First-principles data

When HfZrS3 in C2/m (+0.8% uniaxial strain along [100]) is calculated with r2SCAN, the lattice constant a is 6.307 Å, the lattice constant b is 10.79 Å, the lattice constant c is 6.300 Å, the density is 6.019 g/cm³, the mean distance to the nearest neighbour is 2.523 Å and the shortest distance from Zr to its first shell of neighbours is 2.564 Å.

When orthorhombic MgZr₄N₅ in Immm (+3% (001) biaxial strain) is calculated with r2SCAN, the lattice constant a is 3.325 Å, the lattice constant b is 4.670 Å, the lattice constant c is 15.84 Å, the density is 6.202 g/cm³, the mean distance to the nearest neighbour is 2.292 Å and the shortest distance from Mg to its first shell of neighbours is 2.296 Å.

We ran r2SCAN on orthorhombic Nb₃B₄ in Immm (+2% (100) biaxial strain) and found that its lattice constant a is 3.113 Å, its lattice constant b is 3.368 Å, its lattice constant c is 14.38 Å, its density is 7.093 g/cm³, its mean distance to the nearest neighbour is 2.088 Å and its shortest distance from B to its first shell of neighbours is 1.830 Å. In experiments on Nb3B4 (Immm), a = 3.137, b = 3.305, c = 14.82 Å (diffraction, on the paper's own axes). In experiments on unstrained Nb3B4 (orthorhombic, Immm), the density is 7.28 g/cm³ (theoretical density).

We ran r2SCAN on rhombohedral Ca₆W₂N₆O in R3̄ and found that its lattice constant a is 7.348 Å, its lattice constant c is 15.77 Å, its density is 4.785 g/cm³, its mean distance to the nearest neighbour is 2.112 Å, its shortest distance from W to its first shell of neighbours is 1.851 Å and its longest distance from W to its first shell of neighbours is 1.851 Å.

When hexagonal HfFeSb in P6₃mc is calculated with PBEsol, the lattice constant a is 4.285 Å, the lattice constant c is 6.578 Å, the density is 11.31 g/cm³ and the mean distance to the nearest neighbour is 2.599 Å.

We ran r2SCAN on Ba5ZnCd5 in Amm2 (+2% biaxial strain in the (001) plane) and found that its lattice constant a is 11.78 Å, its lattice constant b is 6.409 Å, its lattice constant c is 10.56 Å, its density is 5.471 g/cm³, its mean distance to the nearest neighbour is 3.269 Å and its shortest distance from Zn to its first shell of neighbours is 2.835 Å.

We ran PBEsol on Gd6CoTe2 in P-62m (-2% uniaxial strain along [0001]) and found that its lattice constant a is 8.365 Å, its lattice constant c is 3.793 Å, its density is 9.085 g/cm³, its mean distance to the nearest neighbour is 2.978 Å, its shortest distance from Co to its first shell of neighbours is 2.736 Å and its longest distance from Co to its first shell of neighbours is 2.736 Å.

When cubic Y₂MnS₄ in Fd3̄m is calculated with PBEsol, the lattice constant a is 10.93 Å, the density is 3.676 g/cm³, the mean distance to the nearest neighbour is 2.492 Å, the shortest distance from S to its first shell of neighbours is 2.405 Å and the longest distance from S to its first shell of neighbours is 2.709 Å. In the lab, Y2MnS4 (orthorhombic, Cmcm) shows a density of 3.94 g/cm³.

We ran r2SCAN on orthorhombic MnFe₃Co₂Ni₄ in Pmm2 and found that its lattice constant a is 2.525 Å, its lattice constant b is 3.542 Å, its lattice constant c is 12.70 Å, its density is 8.408 g/cm³ and its mean distance to the nearest neighbour is 2.476 Å.

We ran r2SCAN on monoclinic Ni₂Co₃RuSi₄ in P2/m and found that its lattice constant a is 4.988 Å, its lattice constant b is 3.687 Å, its lattice constant c is 6.475 Å, its density is 7.080 g/cm³ and its mean distance to the nearest neighbour is 2.311 Å.

When orthorhombic HfZr₂Rh₃ in Immm is calculated with r2SCAN, the lattice constant a is 3.252 Å, the lattice constant b is 4.373 Å, the lattice constant c is 15.06 Å, the density is 10.39 g/cm³, the mean distance to the nearest neighbour is 2.718 Å and the shortest distance from Hf to its first shell of neighbours is 2.699 Å.

When orthorhombic Ga₂AlN₃ in C222 is calculated with r2SCAN, the lattice constant a is 4.461 Å, the lattice constant b is 13.38 Å, the lattice constant c is 4.457 Å, the density is 5.205 g/cm³ and the mean distance to the nearest neighbour is 1.910 Å.

We ran HSE06 on NiCdF6 in R-3 (+1% uniaxial strain along [0001]) and found that its lattice constant a is 5.082 Å, its lattice constant c is 13.96 Å, its density is 4.548 g/cm³, its mean distance to the nearest neighbour is 1.832 Å, its shortest distance from F to its first shell of neighbours is 1.772 Å and its longest distance from F to its first shell of neighbours is 1.772 Å.

We ran r2SCAN on In7Sn5 in Pmm2 and found that its lattice constant a is 3.187 Å, its lattice constant b is 10.32 Å, its lattice constant c is 9.833 Å, its density is 7.175 g/cm³ and its mean distance to the nearest neighbour is 3.187 Å.

When Hf3ZrS8 in R-3m is calculated with HSE06+D3, the lattice constant a is 7.259 Å, the lattice constant c is 18.42 Å, the density is 5.234 g/cm³ and the mean distance to the nearest neighbour is 2.535 Å.

When orthorhombic Sr₃Ru₂FeO₉ in Cmcm is calculated with PBE+U, the lattice constant a is 5.644 Å, the lattice constant b is 9.767 Å and the lattice constant c is 13.84 Å.